At the HSE06+D3(BJ) level, a (010) slab of Ga$_{3}$InAs$_{3}$Sb (Cm, no. 8) (10.4 Å film) shows a calculated bandgap of 1.26 eV.
As measured, In0.5Ga0.5N (alloy, wurtzite, P63mc) has a band gap of 1.75 eV (film, 295 K, optical absorption). At the r2SCAN+D3(BJ)-ATM level, a (010) slab of ordered In$_{0.5}$Ga$_{0.5}$N (Cm, no. 8) (5.0 Å film) shows a calculated bandgap of 0.93 eV.
Experiment gives LiTaO3 (R3c) a band gap of 4.8 eV. According to LDA, ferroelectric LiTaO3 (R3c) has a calculated bandgap of 3.68 eV.
According to GGA-PBE, a (001) slab of SnCdLa$_{2}$O$_{6}$ (P2$_{1}$/c, no. 14) (6.0 Å film) has a calculated bandgap of 2.25 eV.
In the lab, bulk PbBr2 (Pnma) shows a band gap of 4.1 eV (8 K, two-photon excitation spectroscopy). At the HSE03 level, a free-standing 2D crystal of PbBr$_{2}$ (P6$_{3}$mc, no. 186) (2 layers) shows a calculated bandgap of 3.39 eV.
In experiments on bulk InN (zincblende, F-43m), the band gap is 0.61 eV (direct). At the PBE+D3 level, the (110) surface of InN (F-43m) (10.6 Å film) shows a calculated bandgap of 0.42 eV.
In the lab, bulk SiO2 (quartz, P3121) shows a band gap of 9.0 eV (approximate). At the WC level, a (0001) slab of α-quartz SiO$_{2}$ (9.1 Å film) shows a calculated bandgap of 3.78 eV.
In the lab, bulk HfO2 (amorphous) shows a band gap of 5.7 eV (electron energy loss spectroscopy). According to GGA-PBEsol, a (100) slab of t-HfO$_{2}$ (5.4 Å film) has a calculated bandgap of 2.64 eV.
At the HSE06@PBE level, a sheet of In4TeSe2S (Cm) (2 layers) shows a calculated bandgap of 1.63 eV.
According to GGA-PBEsol, a (010) slab of Cu$_{5}$Pt (Cmmm, no. 65) (10.8 Å film) has a calculated bandgap of 0.00 eV.
At the GGA-PBE level, the (010) surface of WTiO4 (Cmmm) (13.7 Å film) shows a calculated bandgap of 0.00 eV.
In the lab, MoTe2 (2H, P63/mmc) shows an optical gap of 0.96 eV (few layers, film, 3 layers, 8 K, FTIR transmittance). According to HSE06@PBE, a sheet of 2H-MoTe2 (P63/mmc) (3 layers) has a calculated bandgap of 1.23 eV.
At the GGA-PBE level, LuSi$_{2}$NbO$_{8}$ (I$\bar{4}$m2, no. 119) shows a calculated bandgap of 2.75 eV.
At the GGA-PBEsol level, a (100) slab of ordered Ge$_{0.5}$Si$_{0.5}$O$_{2}$ (Pmn2$_{1}$, no. 31) (4.2 Å film) shows a calculated bandgap of 0.36 eV.
At the HSE06@PBE level, CuAu-ordered GaAlAs2 (P-4m2) shows a calculated bandgap of 1.57 eV.
At the LDA level, a (11$\bar{2}$0) slab of ordered Ga$_{0.5}$Al$_{0.5}$N (P3m1, no. 156) (9.4 Å film) shows a calculated bandgap of 2.40 eV.
At the GGA-PBE level, a (10$\bar{1}$0) surface slab of Al$_{3}$Pt$_{2}$ (about 11 Å thick, with Si for the outermost Al) shows a calculated bandgap of 0.00 eV.
According to LDA, a (100) slab of Bi$_{2}$O$_{2}$S (I4/mmm, no. 139) (7.6 Å film) has a calculated bandgap of 1.40 eV.
At the optB88-vdW level, AlMnSc$_{2}$C (P4/mmm, no. 123) shows a calculated bandgap of 0.00 eV.
At the HSE06@PBE level, AlGa$_{4}$AsPSb$_{3}$ (P1, no. 1) shows a calculated bandgap of 0.86 eV.
According to GGA-PBEsol, Ag$_{4}$B$_{3}$C (P$\bar{6}$m2, no. 187) has a calculated bandgap of 0.00 eV.
According to HSE, In2TeS (P3m1) has a calculated bandgap of 0.53 eV.
According to LAK, a (110) slab of Pb$_{3}$S$_{2}$Se (I4/mmm, no. 139) (9.0 Å film) has a calculated bandgap of 1.29 eV.
Measurements on bulk SiC (4H, P63mc) find a band gap of 3.23 eV (indirect). According to GGA-PBEsol, the (10-10) surface of 4H-SiC (P63mc) (10.7 Å film, hydrogen-capped) has a calculated bandgap of 2.46 eV.
In experiments on bulk BeSe (F-43m), the band gap is 4.2 eV. At the GGA-PBE level, a (11$\bar{2}$0) slab of wurtzite BeSe (P6$_{3}$mc, no. 186) (7.3 Å film) shows a calculated bandgap of 3.22 eV.
Experimentally, MoWS2Se2 (alloy, P63/mmc) has an optical gap of 1.74 eV (nanostructure, UV-Vis absorbance). According to HSE06@PBE, a free-standing 2D crystal of MoWS$_{2}$Se$_{2}$ (Cm, no. 8) (1 layer) has a calculated bandgap of 2.07 eV.
According to r²SCAN, the (110) surface of CoCu2 (C2/m) (9.4 Å film) has a calculated bandgap of 0.00 eV.
As measured, SnSSe (alloy, P-3m1) has a band gap of 1.59 eV (nanostructure, diffuse reflectance). At the PBE0@PBE level, a sheet of Janus SnSSe (P3m1) (1 layer) shows a calculated bandgap of 2.42 eV.
In the lab, WSSe (P3m1) shows an optical gap of 1.84 eV (film, 1 layer, photoluminescence band centre). At the LDA level, a free-standing 2D crystal of 2H-WSSe (1 layer) shows a calculated bandgap of 1.71 eV.
At the GGA-PBEsol level, the (11-20) surface of BaHfS3 (P3m1) (8.9 Å film) shows a calculated bandgap of 1.75 eV.
At the LDA level, a (010) surface slab of CaF$_{2}$ (about 8 Å thick, with H for the outermost F) shows a calculated bandgap of 2.86 eV.
Experimentally, Mg0.5Zn0.5O (alloy) has a band gap of 4.5 eV (film, metastable solid solution). According to GGA-PBEsol, ordered Mg$_{0.5}$Zn$_{0.5}$O (Cm, no. 8) has a calculated bandgap of 1.90 eV.